First-principles data

hybrid DFT (HSE06) run on InSb (R-3m) finished: calculated band gap = 0.0 eV [lab value: InSb (ZnS type, F-43m): band gap 0.17 eV (298 K)]
hybrid DFT (HSE06) run on NaAgIn₂Se₄ (Fmm2, no. 42) finished: calculated band gap = 1.4 eV
DFT (r2SCAN) run on Al₅N₃PAs (C222, no. 21) finished: calculated band gap = 0.5 eV
DFT (PBEsol) run on NaNCO (R3m, no. 160), +2.4% biaxial strain in the (0001) plane finished: calculated band gap = 4.4 eV
hybrid DFT (HSE06) run on ordered BeAg₂Si₀.₅Ge₀.₅Te₄ (Amm2, no. 38) (remark: doubtful) finished: calculated band gap = 0.2 eV
PBEsol+SOC run on B2 NiMn finished: calculated band gap = 0.0 eV [lab value: NiMn (L1_0, P4/mmm): band gap 0 eV (a metal, no gap)]
hybrid DFT (HSE06) run on BeCaTe₂ (I4̄2d, no. 122) finished: calculated band gap = 2.5 eV
hybrid DFT (HSE06) run on Cs₂NaIrO₆ (Fm3̄m, no. 225) finished: calculated band gap = 1.4 eV
vdW-DF3-opt2 run on ordered Pb₂CdO₂Br₀.₅Cl₁.₅ (P1, no. 1), +1.5% biaxial strain in the (010) plane finished: calculated band gap = 2.2 eV
PBEsol+DMFT run on TiWO₅ (Cm, no. 8) finished: calculated band gap = 1.7 eV
DFT (r2SCAN) run on Nb8Pd (Fmmm) finished: calculated band gap = 0.0 eV
PBEsol0 run on C₉H₄ClN₃S₂ (P2₁/c, no. 14) finished: calculated band gap = 3.0 eV
DFT (r2SCAN) run on FeCoPtPd (Pmmm) finished: calculated band gap = 0.0 eV
HSE06+D3 run on β-indium(II) selenide (P6₃/mmc, no. 194), -1% uniaxial strain along [0001] finished: calculated band gap = 1.2 eV [lab value: InSe (P63/mmc): band gap 1.34 eV (as the energy of the lowest free exciton, at 17 K, by optical absorption, on a single crystal)]
DFT (PBEsol) run on NaLaHf₂O₆ (P4/mmm, no. 123) finished: calculated band gap = 3.5 eV
MS-B86bl run on TaNbPd (P4/nmm, no. 129) finished: calculated band gap = 0.0 eV
hybrid DFT (HSE06) run on CaCoGe (P4/nmm, no. 129), at 3 GPa finished: calculated band gap = 0.0 eV
WC run on SnPbGe₄Si₁₀ (Amm2, no. 38) finished: calculated band gap = 0.3 eV
DFT (r2SCAN) run on Co₄AuSn₅ (P4/mmm, no. 123), on the lattice of Co4AuGa5 finished: calculated band gap = 0.0 eV
LDA (VWN) run on Ag₆CdGa (P4/mmm, no. 123), on the lattice of Ag6ZnGa finished: calculated band gap = 0.0 eV
HSE06+D3(BJ) run on ZrO3 (Cmcm), at 4.5 GPa finished: calculated band gap = 4.9 eV
HSE12s run on CdMg₅Te₆ (P3m1, no. 156) finished: calculated band gap = 2.6 eV
hybrid DFT (HSE06) run on BaSF₆ (C2, no. 5) finished: calculated band gap = 6.0 eV
DFT (PBEsol) run on Na₂FeBr₄ (Cmmm, no. 65), spins up-up-down finished: calculated band gap = 0.0 eV
hybrid DFT (HSE06) run on Pu₃Al (P4mm, no. 99) finished: calculated band gap = 0.0 eV
hybrid DFT (HSE06) run on Li₃MgW₂Pd₁₈ (I4mm, no. 107) finished: calculated band gap = 0.0 eV
DFT (PBEsol) run on V₇Mo₂ (C2/m, no. 12), at 6 GPa finished: calculated band gap = 0.0 eV
rVV10 run on Hf₄Te₃SeH₄I₄ (R3m, no. 160) finished: calculated band gap = 1.4 eV
DFT (r2SCAN) run on CsNaZnS₂ (C2/c, no. 15), -3% uniaxial strain along [100] finished: calculated band gap = 3.1 eV
MS-PBEl run on V₄N (Pm3̄m, no. 221), on the lattice of Mn4N finished: calculated band gap = 0.0 eV
DFT (PBEsol) run on ZnBeSeTe (P3m1, no. 156) finished: calculated band gap = 1.1 eV
r2SCAN+D3(BJ) run on ordered TaSe₀.₂₅S₂.₇₅ (Pm, no. 6), -2% biaxial strain in the (010) plane finished: calculated band gap = 0.2 eV